## rhombohedral BiSbSe₂Te (space group R3m, no. 160), +1.5% biaxial strain in (0001), no Poisson relaxation
r2SCAN+D3(BJ) results
computed electronic band gap: 0.80 eV
experiment: unstrained BiSbSe2Te (alloy, R-3m): band gap 0.26 eV (5 K, onset of infrared transmittance)

## wurtzite BN
PBE0@PBE results
computed electronic band gap: 7.24 eV
experiment: BN (phase not stated): band gap 6.4 eV (300 K, indirect)

## cubic ordered RbMg₀.₅Zn₀.₅H₃ (space group Fm-3m, no. 225)
HSE06@PBE results
computed electronic band gap: 1.32 eV

## LaYAl2O6 (space group P4/mmm), at 2.5 GPa
r²SCAN results
computed electronic band gap: 3.65 eV

## La2SSe2 (space group P-6m2), -1.5% biaxial strain in the (10-10) plane
HSE06@PBE results
computed electronic band gap: 2.18 eV

## In2SbP (space group P-4m2), on the lattice of In2AsP
GGA-PBE results
computed electronic band gap: 0.00 eV

## HfZrTi2O8 (space group Pm), +2% biaxial strain in the (001) plane, other dimensions held
revPBE results
computed electronic band gap: 2.09 eV

## ZrTi3O8 (space group Cm), +1.6% biaxial strain in the (100) plane
r2SCAN+D3(BJ)-ATM results
computed electronic band gap: 3.21 eV

## HfZr3O8 (space group C2/m)
HSE06@PBE results
computed electronic band gap: 5.42 eV

## cubic NiS (space group F-43m, no. 216)
HSE results
computed electronic band gap: 0.00 eV
experiment: NiS (hexagonal NiAs-type, low-temperature phase, P63/mmc): band gap 0.15 eV (single crystal, optical reflectivity)

## thortveitite-type Cd₂As₂O₇ (space group C2/m, no. 12)
HSE06@PBE results
computed electronic band gap: 3.22 eV

## 4H-Ge, +2% biaxial strain in (0001), no Poisson relaxation
PW91 results
computed electronic band gap: 0.00 eV

## rhombohedral TiCrC₂ (space group R-3m, no. 166), (0001) in-plane biaxial strain of +1.6%
GGA-PBE results
computed electronic band gap: 0.00 eV

## orthorhombic SnGe₂O₆ (space group C222, no. 21)
LDA results
computed electronic band gap: 2.64 eV

## orthorhombic HfGeO₄ (space group Cmmm, no. 65)
SCAN results
computed electronic band gap: 2.18 eV

## cubic GdPtHgMg (space group F-43m, no. 216), at a pressure of 3 GPa
GGA-PBEsol results
computed electronic band gap: 0.00 eV

## rhombohedral ordered Ga₁.₅Al₀.₅O₃ (space group R3, no. 146), using the In₃AlO₆ cell parameters
HSE06@PBE results
computed electronic band gap: 2.90 eV
experiment: Ga1.5Al0.5O3 (alloy, monoclinic beta, C2/m): band gap 5.15 eV (film, XPS energy loss onset)

## TiSnSe₄, sheet, biaxially strained in plane by +2.4%
GGA-PBEsol results
computed electronic band gap: 0.00 eV

## fluorite-type CoSi2 (space group Fm-3m), at 3 GPa
r²SCAN results
computed electronic band gap: 0.00 eV

## monoclinic Ga₂AlP₃ (space group Cc, no. 9)
LDA results
computed electronic band gap: 1.51 eV

## tetragonal YBaCuCrO₅ (space group P4mm, no. 99)
LDA+U results
computed electronic band gap: 0.00 eV

## scheelite-type CaMoO₄
GW (G0W0@PBE) results
computed electronic band gap: 5.36 eV
experiment: band gap 4.76 eV (single crystal, optical absorption edge)

## monoclinic ordered CuIn₀.₅Ga₀.₅O₂ (space group C2/m, no. 12), at a pressure of 5 GPa
r²SCAN results
computed electronic band gap: 0.96 eV

## orthorhombic ordered In₀.₅Al₀.₅P (space group Pmn2₁, no. 31)
GGA-PBEsol results
computed electronic band gap: 1.46 eV
experiment: In0.5Al0.5P (alloy, F-43m): smallest direct gap 2.61 eV (film, 6e+17 carriers per cm³, p-type cladding layer in laser structure, photoreflectance)

## monoclinic Mg₂ZnCl₆ (space group C2/m, no. 12), (100) in-plane biaxial strain of +2%
HSE06@PBE results
computed electronic band gap: 6.03 eV

## α-quartz-type AlPO₄
HSE06@PBE results
computed electronic band gap: 7.74 eV
experiment: AlPO4 (phase not stated): optical gap 8.1 eV

## 21R-SiC, (10-10) in-plane biaxial strain of +1.6%
GFN1-xTB (tight binding) results
computed electronic band gap: 2.06 eV
experiment: unstrained SiC (21R, R3m): band gap 2.86 eV (4.2 K, indirect, exciton gap (exciton binding energy not added))

## GaAlO3 (space group Cm), +1% biaxial strain in the (001) plane, other dimensions held
PBE+D3(BJ) results
computed electronic band gap: 2.80 eV
experiment: GaAlO3 (alloy, R-3c): band gap 6.45 eV (film, XPS energy-loss onset)

## monoclinic ordered GeS₀.₂₅Se₀.₇₅ (space group Pm, no. 6), (001) in-plane biaxial strain of -2.4%
GLLB-SC results
computed electronic band gap: 0.72 eV
experiment: GeS0.25Se0.75 (alloy, Pnma): band gap 1.27 eV (nanostructure, diffuse reflectance)

## monoclinic ordered CsCl₀.₅Br₀.₅ (space group C2/m, no. 12), +1.6% biaxial strain in (001), no Poisson relaxation
HSE06@PBE results
computed electronic band gap: 5.47 eV

## InS, sheet
LDA results
computed electronic band gap: 1.83 eV

## tetragonal ordered Hf₀.₅Zr₀.₅O₂ (space group P-4m2, no. 115), +1.6% biaxial strain in (001), no Poisson relaxation
HSE06@PBE results
computed electronic band gap: 6.03 eV